MgHg₃S₂Se₂ (R3m) by MACE-MPA-0 (machine-learned potential) => heat of formation -0.3 eV per atom
IrAsTe (Pmn2₁) by HSE03 => calculated lowest direct band-gap energy E_dir 1.724 eV
VTaO₄ (vanadium tantalum oxide) (I4₁md) by WC => net spin moment 0.3 μ_B/atom
rhombohedral tetraaluminium tricarbide by DD-r²SCANH => calculated band-gap energy 2.4 eV [lab value: band gap 2.3 eV (single crystal, optical absorption)]
Al₂SSe₂ (Imm2) by r2SCAN => calculated lowest direct band-gap energy E_dir 2.745 eV
Cu3Au-type MnPt₃, under biaxial strain of +1.6% in the (110) plane by HLE17 => net spin moment 1.2 μ_B/atom [lab value: unstrained MnPt3 (Cu3Au type, Pm-3m): saturation moment per atom 1.03 μB (77 K)]
Ra₂ZrSnO₆ (radium zirconium tin oxide) (Fm3̄m), under biaxial strain of -1% in the (001) plane by MN15-L => calculated lowest direct band-gap energy E_dir 5.232 eV
LiPbP (P4/nmm) by WC => calculated band-gap energy 0.2 eV
In2Al2N3As (Cmm2) by r2SCAN => lattice parameter a 6.836 Å, unit-cell edge length b 7.181 Å, cell length c 5.021 Å, density 5.396 g/cm^3, avg. NN distance rNN 2.057 Å, minimum first-shell coordination distance d_min of N 1.916 Å
Cs₂Cu₂Cl₂IBr (Amm2), uniaxial strain ∥ [001]: +1.5% by optPBE-vdW => strain energy 0.280 meV atom⁻¹, σ (uniaxial, tension positive) 0.219 GPa
Sc₄SSe₅ (C2/m) by optB88-vdW => calculated band-gap energy 0.0 eV
SrClBr (R3̄m), under biaxial strain of -1% in the (112̄0) plane by HSE06 => calculated lowest direct band-gap energy E_dir 6.135 eV
Sc₃As₂S (P3̄m1), under biaxial strain of +1.2% in the (0001) plane by r2SCAN => density of electronic states g(E) within roughly 0.2 eV on either side of the Fermi level 0.308 states/eV per atom, strain energy 3.166 meV atom⁻¹, half-trace of the in-plane stress tensor (compression negative) 2.100 GPa
cubic perovskite strontium ferrate(IV), under biaxial strain of -1.5% in the (110) plane by LDA+SOC => density of electronic states g(E) within roughly 0.2 eV on either side of the Fermi level 0.243 states/eV per atom, max. atomic spin moment ms 2.694 Bohr magnetons, largest single-atom μ_orb (magnitude) 0.021 Bohr magnetons [lab value: unstrained SrFeO3 (cubic perovskite, Pm-3m): ordered moment 2.7 μB (for Fe, 77 K, stoichiometric, helical order)]
KGaH₂ (potassium gallium hydride) (Cmcm) by PBEsol => V/N 18 A^3/atom
MgHg₅Se₄Te₂ (P3m1) by r2SCAN (remark: without LO-TO splitting) => highest optical phonon frequency at Γ 245 cm⁻¹
Cd₂Hg₂Se₃Te (P3m1) by SevenNet-l3i5 (machine-learned potential) => V/N 32 A^3/atom
Li₂Ba₂ZrS₅ (lithium barium zirconium sulfide) (C2/m), +1% biaxial strain in (001), no Poisson relaxation by HSE06 => calculated band-gap energy 1.9 eV
HfFe4Pd (F-43m), +2.25% shear strain between [110] and [001] by TM => density of electronic states g(E) within roughly 0.2 eV on either side of the Fermi level 0.847 states/eV per atom, near-EF spin polarization -30.66 %, max. atomic spin moment ms 2.220 Bohr magnetons
Mg₂SnGeO₆ (C2/m) by PBEsol => static k value 19
In2GaAlN4 (Pm) by LAK => V/N 14 A^3/atom
ZrSn2S2Se4 (C2/m) by rev-vdW-DF2 => V/N 26 A^3/atom
MgSb₂ (magnesium antimonide) (Immm) by PET-MAD-S 1.6 (machine-learned potential) => lowest zone-centre optic mode frequency (negative when imaginary) -61.31 cm⁻¹
AgCu₂Cl₄ (silver copper chloride) (I4̄) by MS2 => density of electronic states g(E) within roughly 0.2 eV on either side of the Fermi level 1.107 states/eV per atom
YRhPO (P4/nmm) by PBEsol => V/N 15 A^3/atom
Cu₆MgAl intermetallic (Fm3̄m) by PBEsol => density of electronic states g(E) within roughly 0.2 eV on either side of the Fermi level 0.298 states/eV per atom, VRH shear modulus G 44.74 GPa, Hill Young's modulus EH 120.7 GPa, stiffness matrix element C11 158.0 GPa, stiffness matrix element C12 121.4 GPa, stiffness matrix element C44 80.08 GPa
NaIrTe₂ (sodium iridium telluride) (P6₃/mmc), +1.5% biaxial strain in (0001), no Poisson relaxation by LDA => calculated lowest direct band-gap energy E_dir 0.497 eV
Al₂PBi (I4̄2d), ε = +3% along [001], all other strain components zero by DSH => calculated lowest direct band-gap energy E_dir 1.588 eV
Na₃TaS₂Se₂ (Fmm2) by r²SCAN+D3(BJ) => average electronic part of the relative permittivity 4.657, n_avg (long-wavelength limit, mean over directions) 2.158
V₄Rh intermetallic (I4/m), at the lattice parameters of Ta₄Rh by HSE06 => density of electronic states g(E) within roughly 0.2 eV on either side of the Fermi level 0.687 states/eV per atom
KGaTe₂ (potassium gallium telluride) (I4̄2d) by r2SCAN => V/N 36 A^3/atom
Au₂CdSnTe₄ (gold cadmium tin telluride) (I4̄2m) by HSE06 => V/N 33 A^3/atom